DFT (r2SCAN) predicts that monoclinic Ge3Ni2SiY3 [Cm] has a volume of 18.5 Å³ per atom. rev-vdW-DF2 gives SbS2ClF6 [P1] a volume of 18.9 Å³ per atom. DFT (r2SCAN) predicts that orthorhombic Ca2MnNi6 [Imm2] has a volume of 14.1 Å³ per atom. DFT (PBE) gives hexagonal Ca3La2Tl3 [P63/mcm] a volume of 34.3 Å³ per atom. DFT (r2SCAN) predicts that orthorhombic HfSnY [Pnma] has a volume of 25.8 Å³ per atom. DFT (r2SCAN) gives NiFe2O4 [P4122] a volume of 10.2 Å³ per atom. hybrid DFT (HSE06) predicts that tetragonal F6GeZn [P42nm] has a volume of 12.4 Å³ per atom. DFT (r2SCAN) predicts that cubic CNi3Pb [Pm-3m] has a volume of 12.0 Å³ per atom. DFT (r2SCAN) predicts that rhombohedral ordered Ba1.5Sr7.5Ni [R3m] has a volume of 52.5 Å³ per atom. r2SCAN+rVV10 predicts that Sr4OCl6 [P63mc] has a volume of 25.1 Å³ per atom. In the lab, it shows a volume of 25.33 Å³/atom (293 K, diffraction). PBE0 gives orthorhombic BC2LiO6 [Pnn2] a volume of 9.8 Å³ per atom. hybrid DFT (HSE06) gives NaMn4O8 [P42/m] a volume of 10.6 Å³ per atom. DFT (r2SCAN) predicts that tetragonal GaSb2SiV4 [I4/mcm] has a volume of 16.8 Å³ per atom. r2SCAN+rVV10 predicts that rhombohedral HoLuS3 [R32] has a volume of 25.1 Å³ per atom. r2SCANh predicts that monoclinic Ag5CuO8Pt2 [C2/m] has a volume of 13.4 Å³ per atom. r2SCAN+D4 predicts that monoclinic Cl4Ge [P21/c] has a volume of 29.3 Å³ per atom. In experiments on it, the volume is 29.76 Å³/atom (193 K, diffraction). DFT (r2SCAN) predicts that tetragonal CCeLi8 [I4/mmm] has a volume of 20.2 Å³ per atom. DFT (r2SCAN) gives monoclinic CeNa2O3 [C2/m] a volume of 14.2 Å³ per atom. DFT (r2SCAN) gives rhombohedral Bi2CdO6Ti [R3] a volume of 13.8 Å³ per atom. r2SCAN+D3 gives 4H-C a volume of 5.6 Å³ per atom. In the lab, C (Fd-3m) shows a volume of 5.67 Å³/atom (313 K, diffraction). r2SCAN+U gives orthorhombic Br5Cs2FV2 [Amm2] a volume of 31.2 Å³ per atom. r2SCAN+rVV10 gives tetragonal Cs2FeLiO4 [I-4] a volume of 17.4 Å³ per atom. r2SCAN+rVV10 gives cubic ordered Cs0.5Rb0.5Au [Fm-3m] a volume of 34.9 Å³ per atom. DFT (r2SCAN) gives Sr3GeO5 [I4cm] a volume of 14.8 Å³ per atom. r2SCAN+rVV10 gives orthorhombic CuI6Nb [Amm2] a volume of 36.1 Å³ per atom. HSEsol predicts that orthorhombic La3SbSe3 [Pnma] has a volume of 30.0 Å³ per atom. r2SCAN+rVV10 gives trigonal As3K2LiO18Te3 [P321] a volume of 13.5 Å³ per atom. r2SCAN+rVV10 gives monoclinic CsSb2 [C2/m] a volume of 43.0 Å³ per atom. DFT (r2SCAN) predicts that K3Fe2F7 [I4/mmm] has a volume of 14.9 Å³ per atom. r2SCAN0 predicts that rhombohedral BrCsO3 [R3m] has a volume of 19.9 Å³ per atom. DFT (r2SCAN) gives tetragonal BaO2Zn [I-42d] a volume of 15.7 Å³ per atom. As measured, BaO2Zn (P3121) has a volume of 16.84 Å³/atom (diffraction). DFT (r2SCAN) gives orthorhombic GePt2Rh [Fmmm] a volume of 14.8 Å³ per atom.